Simulation summary

CaCuO₂ (calcium copper oxide) (P4/mmm, tetragonal), (100)-plane biaxial strain: +3%
functional: r2SCAN
remark: without LO-TO splitting
ω_max(Γ): 649 cm-1
measured: CaCuO2 (infinite-layer, P4/mmm): highest zone-centre phonon = 573 cm⁻¹ (film, 300 K, infrared reflectivity)

LiMgHgP (F-43m)
functional: PET-OMat-S (machine-learned potential)
remark: without LO-TO splitting
ω_max(Γ): 237 cm-1

L12 TaRh₃, uniaxially strained by -3.6% along [110]
functional: r2SCAN
remark: without LO-TO splitting
ω_max(Γ): 268 cm-1

In₄P₂AsSb (P3m1, trigonal), under 2 GPa pressure
functional: GFN1-xTB (tight binding)
remark: without LO-TO splitting
ω_max(Γ): 354 cm-1

Ca2Zn3Se4Te (R3m)
functional: PET-MAD-S 1.6 (machine-learned potential)
remark: without LO-TO splitting
ω_max(Γ): 273 cm-1

Ra₂AuInO₄ (radium gold indium oxide) (P4/mmm, tetragonal)
functional: r2SCAN
remark: without LO-TO splitting
ω_max(Γ): 636 cm-1

wurtzite CdS (P63mc), +1% uniaxial strain along [0001]
functional: r2SCAN
remark: without LO-TO splitting
ω_max(Γ): 294 cm-1
measured: CdS (F-43m): highest zone-centre phonon = 246 cm⁻¹ (film, 4.1 nm, 100 K, in situ resonant Raman)

Sr₄SnS₅ (strontium tin sulfide) (R3̄m, rhombohedral)
functional: PET-MAD-S 1.6 (machine-learned potential)
remark: without LO-TO splitting
ω_max(Γ): 284 cm-1

Cd3HgZn2Te6 (P3m1), at 0.5 GPa
functional: HSE06
remark: without LO-TO splitting
ω_max(Γ): 190 cm-1

Ca₂AuO₂Br (R3̄m, rhombohedral)
functional: MACE-MPA-0 (machine-learned potential)
remark: without LO-TO splitting
ω_max(Γ): 494 cm-1

intermetallic IrCu₈ (I4/mmm, tetragonal)
functional: HSE06
remark: without LO-TO splitting
ω_max(Γ): 224 cm-1

molybdenum triboride (R3̄m, rhombohedral), (0001)-plane biaxial strain: +2.4%
functional: HSE06
remark: without LO-TO splitting
ω_max(Γ): 890 cm-1

SnPtS₂Te₂ (P2/m, monoclinic), uniaxially strained by -2.4% along [100]
functional: HSE06+D3(BJ)
remark: without LO-TO splitting
ω_max(Γ): 324 cm-1

Hg3BeSeTe3 (Pmm2)
functional: PET-MAD-S 1.6+D3(BJ) (machine-learned potential)
remark: without LO-TO splitting
ω_max(Γ): 439 cm-1

Cu₂ZnSnSeTe₃ (Cm, monoclinic), +3% biaxial strain in (001), no Poisson relaxation
functional: PET-OMat-S (machine-learned potential)
remark: without LO-TO splitting
ω_max(Γ): 176 cm-1

titanium (P6/mmm, hexagonal)
functional: PET-MAD-S 1.6 (machine-learned potential)
remark: without LO-TO splitting
ω_max(Γ): 219 cm-1

intermetallic NiCu₄ (I4/m, tetragonal), (001)-plane biaxial strain: -1.2%
functional: EAM (force field)
remark: without LO-TO splitting
ω_max(Γ): 250 cm-1

Ce₂N₂Se (P3̄m1, trigonal), -3% biaxial strain in (0001), no Poisson relaxation
functional: PBEsol
remark: without LO-TO splitting
ω_max(Γ): 459 cm-1

PbCrF₆ (lead chromium fluoride) (R3̄, rhombohedral), keeping the CaCrF₆ lattice
functional: r2SCAN
remark: doubtful: the cell isn't fully relaxed; without LO-TO splitting
ω_max(Γ): 588 cm-1

AgBi₃Se₆ (silver bismuth selenide) (P1̄, triclinic)
functional: r2SCAN
remark: without LO-TO splitting
ω_max(Γ): 228 cm-1

intermetallic Ti₅Sn (Cmmm, orthorhombic)
functional: HSE06
remark: without LO-TO splitting
ω_max(Γ): 300 cm-1

MgZn2SSe2 (P3m1)
functional: r2SCAN
remark: without LO-TO splitting
ω_max(Γ): 306 cm-1

intermetallic V₅Pd (Cmmm, orthorhombic), under uniaxial strain of -2.25% in the [001] direction, other dimensions fixed
functional: PBEsol
remark: without LO-TO splitting
ω_max(Γ): 301 cm-1

Li₂HgTe₂ (lithium mercury telluride) (I4/mmm, tetragonal)
functional: PBEsol+D3(BJ)
remark: without LO-TO splitting
ω_max(Γ): 245 cm-1